At the r2SCAN level, monoclinic ordered Mg₀.₅Zn₀.₅O(010) [Cm, No. 8] (8.2 Å film) shows an average nearest-neighbor distance ⟨dNN⟩ of 1.920 Å, an extent of the slab's atomic coordinates along the surface normal of 6.528 Å and a shortest nearest-neighbor distance of 1.860 Å.
According to LDA, a neutral Ga-site vacancy in rhombohedral ordered In₀.₅Ga₀.₅N [R3m, No. 160] (28-atom cell, from the pure elements) (remark: doubtful: it includes the strain energy of another functional's geometry) has a defect formation enthalpy ΔHf of 7.32 eV.
According to PBE, a neutral Sb interstitial in Na2Ti2Sb2O [I4/mmm] (35-atom cell, from the pure elements) (remark: doubtful: it includes the strain energy of another functional's geometry) has a defect formation enthalpy ΔHf of 3.42 eV.
According to PET-MAD-S 1.6 (machine-learned potential), rhombohedral GaAlNP(11-20) [R3m, No. 160] (3.5 Å film) has a γ_surf of 0.59 J/m2.
According to HSEsol, a freestanding sheet of germanium phosphide has a valence band maximum below the vacuum level of 6.10 eV.
According to rSCAN, trigonal NiCo₂SiGe(11-20) [P3m1, No. 156] (7.6 Å film) has an average DOS within approximately ±0.2 eV of the Fermi level of 0.916 states/eV per atom.
According to PBE+D3, a (110) film of BeSnP2 (about 10 Å thick (on the ordered crystal's own axes), with As for the outermost P) has an electron affinity χ of 4.60 eV.
At the optB88-vdW level, orthorhombic MgVCrO₄ [Imma, No. 74] shows a largest atomic spin magnetic moment of 2.637 μ_B.
According to PBEsol, PbSi2Ge3 [Imm2] has an average DOS within approximately ±0.2 eV of the Fermi level of 0.068 states/eV per atom.
At the PBE level, triclinic LiHFePO₅ [P-1, No. 2] (remark: not the ground state) shows a length of lattice vector a of 5.167 Å, a b-axis length of 5.424 Å and a c-axis length of 7.433 Å. Measurements on LiHFePO5 (P-1) find a = 5.353, b = 7.29, c = 5.119 Å (powder diffraction, on the paper's own axes).
According to Stillinger-Weber (force field), monoclinic ordered Cd₀.₇₅Zn₀.₂₅S₀.₅Se₀.₅(010) [Cm, No. 8] (10.4 Å film) has a γ_surf of 0.87 J/m2.
At the vdW-DF-C09 level, B20 nickel monosilicide(001) [P2₁3, No. 198] (8.9 Å film) shows a vacuum work function of 4.75 eV. Measurements on NiSi (Pnma) find a work function of 4.82 eV.
According to r2SCAN, cubic Li₂AuGa(110) [F-43m, No. 216] (10.9 Å film) has an average nearest-neighbor distance ⟨dNN⟩ of 2.604 Å, an extent of the slab's atomic coordinates along the surface normal of 8.889 Å and a shortest nearest-neighbor distance of 2.551 Å.
According to PBEsol+U, tetragonal strontium titanate [P4mm, No. 99] has a theoretical E_gap of 2.02 eV. In the lab, SrTiO3 (cubic perovskite, Pm-3m) shows a band gap of 3.2 eV.
According to r2SCAN, triclinic ordered YIn₀.₅Ga₀.₅AlN₃ [P1, No. 1] has a heat of formation of -1.20 eV/atom.
At the MACE-MPA-0 (machine-learned potential) level, zinc-blende GaAs [F-43m] shows a cell volume per atom of 23.6 Å3/atom. In experiments on it, the volume is 22.59 Å³/atom (diffraction).
At the PBE level, HfO2 [P42/nmc] shows a conduction-band effective mass of 0.86 m₀.
According to r2SCAN, tetragonal lanthanum copper oxyselenide [P4/nmm, No. 129] has a length of lattice vector a of 4.054 Å, a c-axis length of 8.814 Å, a density of 6.817 g/cc, an average nearest-neighbor distance ⟨dNN⟩ of 2.440 Å and a shortest nearest-neighbor distance of 2.374 Å. Experimentally, LaCuOSe (P4/nmm) has a = 4.067, c = 8.797 Å (diffraction).
According to r2SCAN, triclinic Hf₈C₃N₅ [P-1, No. 2] has a length of lattice vector a of 3.178 Å, a b-axis length of 6.334 Å and a c-axis length of 10.03 Å.
At the r2SCAN level, tetragonal PtHg₂ [P4/mmm, No. 123] (remark: doubtful) shows an average DOS within approximately ±0.4 eV of the Fermi level of 0.271 states/eV per atom.
At the r2SCAN level, a neutral C interstitial in KCuH3 [I4/mcm] (30-atom cell, from the pure elements) shows a defect formation enthalpy ΔHf of 1.39 eV.
According to PBEsol, monoclinic Pt₃PdSi₄ [Pm, No. 6] has a length of lattice vector a of 5.560 Å, a b-axis length of 3.579 Å, a c-axis length of 5.956 Å, a density of 11.27 g/cc, an average nearest-neighbor distance ⟨dNN⟩ of 2.423 Å and a mean Pd–neighbor distance (10 nearest neighbors) of 2.659 Å.
According to LDA, rocksalt cesium bromide(001) [Fm-3m, No. 225] (14.4 Å film) has a valence band maximum below the vacuum level of 5.67 eV. Experiment gives CsBr (Pm-3m) an ionisation energy of 7.29 eV (photoelectric threshold).
At the PBEsol level, rhombohedral ScInO₃ [R3c, No. 161] shows an εs of 16.5.